Calculated properties

At the DFT (r2SCAN) level, ScHfNi2 (Cmmm) shows a volume of 15.7 Å³/atom. According to DFT (LDA), AgAuYIn (F-43m) has a volume of 19.6 Å³/atom. At the PET-OMat-S+D3(BJ) (machine-learned potential) level, GaCl2I (C2/m) (at 6 GPa) shows a volume of 25.2 Å³/atom. At the vdW-DF3-opt1 level, Ti4Y4Si3Ge (I4mm) shows a volume of 20.1 Å³/atom. According to hybrid DFT (HSE06), B2 NiAl (Pm-3m) (-2% uniaxial strain along [110]) has a volume of 11.7 Å³/atom. In experiments on unstrained NiAl (Pm-3m), the volume is 11.96 Å³/atom (diffraction). According to DFT-PBEsol, In2CaP2 (R-3m) has a volume of 24.3 Å³/atom. In the lab, In2CaP2 (P63/mmc) shows a volume of 24.39 Å³/atom (90 K, diffraction). At the DFT-PBEsol level, GaAl3Ca2Te8 (Pm) shows a volume of 30.4 Å³/atom. According to PBEsol+D4, Al2In2PAs3 (P-4m2) (+2% biaxial strain in the (110) plane) has a volume of 24.7 Å³/atom. According to TM, InPbN (P4/nmm) has a volume of 19.7 Å³/atom. At the GFN1-xTB (tight binding) level, Ga4P2AsSb (P-4m2) shows a volume of 24.3 Å³/atom. According to DFT (r2SCAN), SnAu2GeTe4 (Fmm2) has a volume of 32.1 Å³/atom. According to DFT (r2SCAN), AuAgNa2F4 (Pm) has a volume of 13.7 Å³/atom. At the SevenNet-l3i5 (machine-learned potential) level, Y6BiO12 (R-3) shows a volume of 14.4 Å³/atom. According to DFT (r2SCAN), PtSi2 (Pnnm) has a volume of 16.0 Å³/atom. At the AM05 level, CaCuNiGa2 (I-4m2) shows a volume of 16.9 Å³/atom. At the DFT (LDA) level, NbZrCN (P4/mmm) shows a volume of 11.2 Å³/atom.